Computed values

compound; symmetry; case; functional; remark; calculated band gap [eV]; measured
paraelectric LiNbO3; -; -; DFT (LDA); -; 2.5; LiNbO3 (R3c): optical gap 3.85 eV (optical absorption)
Hf3ZrS3Se5; P3m1; -; HSE03; -; 0.6; -
TcO2; I41/amd; -; optB86b-vdW; -; 0.0; -
tetragonal PtS; -; (001) in-plane biaxial strain of +1%; HSE06@PBE; -; 1.6; unstrained PtS (P42/mmc): optical gap 0.8 eV (300 K, direct)
cubic BaTiO3; -; -; PBE0; -; 4.0; band gap 3.41 eV (thermal gap from high-temperature equilibrium conductivity (above 600 C), conductivity minimum vs PO2)
In4P2NSb; R3m; +1% biaxial strain in the (0001) plane; WC; -; 0.0; -
Sc4In3N7; R-3m; (0001) in-plane biaxial strain of +1%; DFT-PBEsol; -; 1.0; -
SiS2; P6_222; -; HSEsol; -; 3.1; -
ZrPtS4; P3m1; -; GLLB-SC; -; 1.0; -
TlGaBi2; P-4m2; fixed InGaBi2 cell; DFT-PBEsol; -; 0.0; -
ZrGeO4; Cmmm; -; DFT-r2SCAN; -; 1.9; -
Pb2TeS; P4/mmm; on the lattice of In2TeS; DFT-PBEsol; -; 0.0; -
emplectite (CuBiS2); -; -; DFT-HSE06; -; 1.3; band gap 1.65 eV
In2GaP3; Imm2; uniaxially strained by +0.75% along [100]; GW (G₀W₀@PBEsol); -; 1.7; -
ordered HgS0.5Se0.5; P4/mmm; -; vdW-DF2; -; 0.0; -
NbIr6Ge6; P6/mmm; -; DFT-PBEsol; -; 0.0; -
ordered MgS0.5Se0.5; P4/mmm; uniaxially strained by +1.5% along [110]; GW (G₀W₀@PBE); -; 3.4; -
ordered GaP0.5As0.5; P3m1; (0001) in-plane biaxial strain of +3%; PBE0@PBE; -; 1.8; unstrained GaP0.5As0.5 (alloy, F-43m): band gap 2.0 eV (300 K)
Mg3Zn2O5; C2/m; -1.5% uniaxial strain along [001]; DFT-PBE; -; 2.5; -
As; Pm-3m; -; DFT-PBE; -; 0.0; As (amorphous): band gap 1.18 eV (300 K)
ordered Sn0.75Si0.25O2; R-3; (0001) in-plane biaxial strain of +0.8%; HSE06@PBE; -; 2.8; -
Y3In2Al2GaN8; Cm; -1.2% uniaxial strain along [100]; AM05; -; 1.3; -
beta-quartz SiO2; -; uniaxially strained by +0.5% along [0001]; rSCAN; -; 6.2; unstrained SiO2 (phase not stated): band gap 9.0 eV (300 K)
AlTaO4; P-4m2; -; DFT-PBE; -; 3.0; -
ordered W0.5Mo0.5Se2; -; 2D sheet, biaxial in-plane strain ε = +2%; DFT-r2SCAN; -; 1.4; -
LiAg3Cl4; P-43m; -3% biaxial strain in the (001) plane, other dimensions held; DFT-PBE; -; 1.9; -
SnGeS2; Pmn21; -; GLLB-SC; -; 1.5; -
TiGeSiO6; P2; -; DFT-HSE06; -; 6.0; -
LiAsO2; P3m1; fixed LiSbO2 cell; r²SCAN+D3(BJ); doubtful: it relaxed to a cell whose proportions differ from the given one's by over 8%; 2.7; -
HfTaGeO6; Imm2; under an applied pressure of 10 GPa; DFT-r2SCAN; -; 0.0; -
MoSSe; P-3m1; -; r²SCAN+rVV10; -; 0.7; MoSSe (P3m1): optical gap 1.68 eV (film, 1 layer, photoluminescence)
MgRuP2; R3m; -; DFT-r2SCAN; -; 0.0; -